GW (G0W0@PBE) run on Bi2O2Se (I4/mmm) finished: theoretical Eg^dir = 1.841 eV
PBEsol run on MgZnO2 (P3m1), -1% axial strain in the [0001] direction finished: theoretical Eg^dir = 1.709 eV; vs measured: MgZnO2 (alloy, P63mc): band gap 4.5 eV (film)
PBE run on BaSrO2 (R-3m) finished: theoretical Eg^dir = 2.552 eV
PBE run on SiSn (F-43m) finished: theoretical Eg^dir = 0.670 eV
HSE03 run on WZ indium phosphide, (0001) in-plane biaxial strain of -1% finished: theoretical Eg^dir = 1.413 eV; vs measured: InP (P63mc): band gap 1.42 eV (nanostructure, 300 K, photoluminescence)
LDA run on ZrSnS4 (P-3m1) finished: theoretical Eg^dir = 1.397 eV
HSE06@PBE run on beta-Ga2O3 (C2/m), +1% uniaxial strain along [010] finished: theoretical Eg^dir = 3.607 eV; vs measured: unstrained Ga2O3 (β, C2/m): smallest direct gap 4.9 eV (ARPES)
GFN1-xTB (tight binding) run on TiMoSe2S2 (P-6m2), -3% biaxial strain in the (0001) plane (remark: doubtful: it relaxed to a cell whose proportions differ from the given one's by over 8%) finished: theoretical Eg^dir = 0.555 eV
r²SCAN run on YScO3 (R-3c), at 4.5 GPa finished: theoretical Eg^dir = 4.411 eV
PBEsol run on Sc2Cd3SnO8 (Cm), +3% axial strain in the [001] direction finished: theoretical Eg^dir = 1.181 eV
HSE06@PBE run on cadmium orthosilicate (I-42d), same cell size and shape as Zn2SiO4 finished: theoretical Eg^dir = 3.342 eV
HSE06 run on lead titanate (Pm-3m), same cell size and shape as PbSnO3 finished: theoretical Eg^dir = 2.693 eV
GLLB-SC run on MgZn3O4 (P3m1), +2% axial strain in the [0001] direction finished: theoretical Eg^dir = 2.945 eV; vs measured: MgZn3O4 (alloy, P63mc): band gap 3.83 eV (film, optical absorption)
MS2 run on GeSiO4 (P2) finished: theoretical Eg^dir = 4.517 eV
GW (G0W0@PBE) run on CaMgF4 (Cmmm), +3.6% uniaxial strain along [100], other dimensions held finished: theoretical Eg^dir = 10.35 eV
LDA run on SnPbZrHfO6 (Imm2) finished: theoretical Eg^dir = 2.031 eV
mBJ run on body-centered tetragonal zinc oxide finished: theoretical Eg^dir = 2.523 eV; vs measured: ZnO (P63mc): band gap 3.2 eV (300 K)
HSE06 run on ScInGaN3 (P3m1) finished: theoretical Eg^dir = 2.979 eV
PBEsol+D3 run on orthorhombic magnesium silicon nitride, (001) in-plane biaxial strain of -0.8% finished: theoretical Eg^dir = 4.504 eV; vs measured: MgSiN2 (Pna21): smallest direct gap 6.35 eV (film, optical transmittance)
r²SCAN run on Al4PN3 (Cm) finished: theoretical Eg^dir = 0.895 eV
PBEsol run on NaZn2BO3F2 (R32), external pressure of 5 GPa finished: theoretical Eg^dir = 3.516 eV
GW (G0W0@PBE) run on GaAlN2 (P3m1), on the lattice of InAlN2 finished: theoretical Eg^dir = 2.240 eV
PBEsol run on HfGeSi4N8 (F-43m) finished: theoretical Eg^dir = 3.192 eV
LDA run on AsTaF8 (Cmmm), at 2 GPa finished: theoretical Eg^dir = 2.620 eV
HSE06 run on Sn2Ge3Se3Te2 (R3m), -1.2% uniaxial strain along [010] (remark: doubtful: the step to a band edge, which was taken from another method's bands, may not hold here) finished: theoretical Eg^dir = 0.280 eV
GW (G0W0@PBE) run on Al2AsSb (R3m) finished: theoretical Eg^dir = 1.379 eV
WC run on rock salt calcium telluride, -1% axial strain in the [001] direction finished: theoretical Eg^dir = 2.469 eV
optB88-vdW run on HfSnO4 (R-3m) finished: theoretical Eg^dir = 2.616 eV
PBEsol run on B3P2N, sheet finished: theoretical Eg^dir = 0.848 eV
HSE06@PBE run on B6O (R-3m) finished: theoretical Eg^dir = 2.830 eV
HSE06+D3(BJ) run on příbramite (CuSbSe2) (Pnma), -3% biaxial strain in the (010) plane, other dimensions held finished: theoretical Eg^dir = 1.358 eV
HSE06@PBE run on NaLiMg2F6 (Amm2), (100) in-plane biaxial strain of -1% finished: theoretical Eg^dir = 9.571 eV